Computed values

Formula & Symmetry & Case & Method & Remark & Calculated VBM–CBM gap [eV] & experiment \\
\hline
Ti6O & P-31c & +3.6% biaxial strain in the (10-10) plane, other dimensions held & r2SCAN meta-GGA & - & 0.0 & - \\
CH3SiNO & Pnma & on the lattice of CH3GeNO & SCAN+rVV10 & - & 6.1 & - \\
Pt$_{2}$Re$_{2}$Se$_{5}$Te$_{3}$ & P3m1, trigonal & - & DFT-LDA & - & 0.0 & - \\
La2SnBr2 & R-3m & -1% biaxial strain in the (0001) plane & r2SCAN meta-GGA & - & 0.4 & - \\
CSe$_{2}$ & R$\bar{3}$c, rhombohedral & - & vdW-DF2 & - & 2.1 & - \\
NiMoF6 & R-3 & +2.4% uniaxial strain along [0001], other dimensions held & M06-SX & - & 2.9 & - \\
SrZn$_{2}$O$_{3}$ & Immm, orthorhombic & - & HSE06 hybrid DFT & - & 3.0 & - \\
Cd$_{2}$Hg$_{2}$Te$_{3}$S & P1, triclinic & -2% uniaxial strain along [001] & HSE06 hybrid DFT & - & 0.7 & - \\
Sb$_{2}$Si$_{3}$S$_{9}$ & P6$_{3}$/m, hexagonal & -2% biaxial strain in the (0001) plane & DD-PBE0 & - & 2.8 & - \\
AlSCl & R3m & -0.8% uniaxial strain along [11-20] & r²SCAN+D3(BJ) & - & 4.1 & - \\
C$_{14}$H$_{14}$Br$_{2}$N$_{2}$OZn & P$\bar{1}$, triclinic & - & DD-RSH-CAM & - & 4.4 & - \\
ordered Hf$_{0.75}$Ti$_{0.25}$S$_{2}$ & - & sheet, -3% biaxial strain in its plane & HISS & - & 1.6 & - \\
CdWSe$_{4}$ & P2/c, monoclinic & - & DFT (PBEsol) & - & 0.0 & - \\
Nb$_{3}$Ni$_{2}$ & P6$_{3}$/mmc, hexagonal & +2.25% shear strain between [11-20] and [0001] & HSEsol & - & 0.0 & - \\
Ag2ZnSiS2Te2 & C2 & - & rSCAN & - & 1.1 & - \\
Sc2O3 & C2/m & +3.6% shear strain between [001] and [010] & DD-PBE0 & - & 5.9 & unstrained Sc2O3 (Ia-3): band gap 6.0 eV (approximate) \\
Fe$_{3}$Pt & Cmmm, orthorhombic & on the lattice of Fe3Ni & DFT-LDA & - & 0.0 & - \\
Cu$_{2}$MnGeSe$_{4}$ & Pmn2$_{1}$, orthorhombic & - & HSE06 hybrid DFT & - & 1.1 & band gap 1.48 eV \\
Ca$_{4}$Hf$_{3}$TiO$_{11}$ & Pm, monoclinic & on the lattice of Sr4Hf3TiO11 & r2SCAN meta-GGA & doubtful: the gap is so narrow that the bands may be crossed or inverted & 0.1 & - \\
Se & C2221 & -3% uniaxial strain along [010] & r²SCAN+D3(BJ) & doubtful: it relaxed to a cell whose proportions differ from the given one's by over 8% & 1.5 & unstrained Se (grey selenium): band gap 1.8 eV (300 K) \\
C16H28CuN2O2 & C2/c & -2.25% biaxial strain in the (100) plane & HSE06+D3 & - & 2.9 & - \\
ZrGe & P6$_{3}$/mmc, hexagonal & started as wurtzite & SOGGA & - & 0.0 & ZrGe (Pnma): band gap 0 eV (metallic, no gap) \\
SrTa$_{2}$O$_{6}$ & P4/mmm, tetragonal & - & HSE06 hybrid DFT & - & 3.6 & SrTa2O6 (Pnma): band gap 4.4 eV (powder, diffuse-reflection absorption spectroscopy) \\
Li$_{3}$NpS$_{4}$ & Pmmm, orthorhombic & - & DFT (PBEsol) & - & 0.0 & - \\
Ti3Cu4 & I4/mmm & +1.2% biaxial strain in the (001) plane & PBEsol+SOC & - & 0.0 & - \\
Hf$_{4}$ZrS$_{6}$Se$_{4}$ & P3m1, trigonal & at 0.5 GPa & B1WC & - & 1.3 & - \\
SrAg$_{2}$S$_{2}$ & I4$_{1}$/amd, tetragonal & +1.5% uniaxial strain along [100] & DFT (PBEsol) & - & 1.9 & - \\
TaSn$_{3}$SSe$_{7}$ & P3m1, trigonal & -1% biaxial strain in the (0001) plane & SCAN & - & 0.0 & - \\
MgPbHg2Te4 & I-42m & - & HSE06 hybrid DFT & - & 0.8 & - \\
AgGaSe$_{2}$ & Pmn2$_{1}$, orthorhombic & - & DFT (PBEsol) & - & 0.0 & AgGaSe2 (I-42d): band gap 1.8 eV \\
C6H8Cl2N2Pd & P2/c & +1% biaxial strain in the (010) plane & B3LYP & - & 3.3 & - \\
TlHgF$_{3}$ & Pm$\bar{3}$m, cubic & - & HSE06 hybrid DFT & doubtful: two programs disagree under PBEsol & 3.2 & - \\